First-principles data

Formula  Space group  System  Method  Remark  Result  observed
Rb2MnF5  P4/mmm  -  PBEsol+SOC  -  maximum local spin moment 3.569 μ_B; max. abs. orbital moment on a single atom 0.032 μ_B  ordered moment 3.3 μB (for Mn, neutron powder diffraction)
MoReS3Te  #31  2D sheet, thickness of 4 layers  vdW-DF-cx  doubtful: the differences between the cells may be largely numerical noise or rounding  average DOS within approximately ±0.2 eV of the Fermi level 0.627 states/eV per atom  -
Ta2Co2AlSb  #122  -  HSE06 hybrid DFT  -  theoretical minimum direct band gap 1.367 eV; hole effective mass (harmonic mean over directions) 0.624 m_e  -
SC16 GaAs  Pa-3  Li substituting for Ga, 1 in 32  HSE06 hybrid DFT  doubtful  theoretical width of the largest electronic gap close to EF 0.403 eV  undoped GaAs (phase not stated): band gap 1.42 eV (298 K, direct, intrinsic)
Ta2Mo3S10  #8  2D sheet, 1 monolayer  r2SCAN+D3(BJ)  -  energy of cleavage 0.48 J m⁻²  -
NaBa4B3N6  #229  C(N) defect, 1 out of 12  optB86b-vdW  -  net spin magnetic moment per cell 1 μ_B; maximum local spin moment 0.272 μ_B  -
(110)-oriented TiCoAl surface  #63  t_film = 10.9 Å  optB86b-vdW  doubtful: it includes the strain energy of another functional's geometry  γ_surf 2.50 J m⁻²  -
In2Ga3Al3N8  R3m  Cd substituting for Al (site 1 of 3), 16.7% Cd  DFT (PBEsol)  doubtful: the moment doesn't fit the electron count, so bands are partly filled on this k-mesh  theoretical width of the largest electronic gap close to EF 0.687 eV; theoretical energy gap between occupied and unoccupied states 0.000 eV  -
CdZn3S2Te2  #156  Sb(Te) defect (site 1 of 2), 1 out of 8  r2SCAN+D4  doubtful: the moment doesn't fit the electron count, so bands are partly filled on this k-mesh  net spin magnetic moment per cell 0.556 μ_B; maximum local spin moment 0.122 μ_B  -
(110)-oriented Mn4Fe2PtNi3 surface  #99  t_film = 4.0 Å  WC  -  magnetization M 2.34 μ_B/atom  -
(110)-oriented Au2AgZn surface  #123  t_film = 6.3 Å  HSE06 hybrid DFT  doubtful: it includes the strain energy of another functional's geometry  γ_surf 0.88 J m⁻²  -
Ti10Sn7  P-31m  Sc substituting for Ti (14-fold site), 1 in 20  DFT (PBEsol)  -  average DOS within approximately ±0.4 eV of the Fermi level 0.904 states/eV per atom  -